DFT results

Compound  Symmetry  Case  Theory  Computed electronic band gap [eV]  expt.
Lu2NbVO8  C2  at 4.5 GPa  CAM-B3LYP  7.29  -
Ba2AlGaSn2H2  P3m1  +0.75% uniaxial strain along [0001]  r2SCAN  0.72  -
NbAu3Zn2  P4/mmm  -  BEEF-vdW  0.00  -
Dy2O2Se  P-3m1  -  HSEsol  0.00  -
La3Mg4Y  P4/mmm  -  HSE06  0.00  -
Cs2USe4  I4/mmm  -  PBEsol+U  0.62  -
WPt3  Pm-3n  -  HSE06  0.00  -
Li2CoCrO4  C2/m  under uniaxial strain of +1% in the [001] direction  HSE06  3.75  -
Zr4Nb5  P-3m1  -  HSE06  0.00  -
PdIn2Br4Cl2  I4/mmm  under uniaxial strain of -1.5% in the [001] direction  rSCAN  0.00  -
RuCuAl2  P4/mmm  -  HSEsol  0.00  -
FePt4Zn  P4/mmm  -  PBEsol  0.00  -
orthorhombic MgSiN2  Pna21  +1.6% uniaxial strain along [001], other dimensions held  r2SCAN  4.67  unstrained MgSiN2 (wurtzite-type superstructure, orthorhombic, Pna21): band gap 5.6 eV (powder, X-ray absorption and emission spectroscopy)
Nb2SnSSe5  P3m1  -  rev-vdW-DF2  0.00  -
BaYSe2Cl  P4/mmm  -  CAM-B3LYP  4.94  -
Sc2AuGa3  P3m1  [0001], [11-20] shear strain component = +5.4%  LAK  0.00  -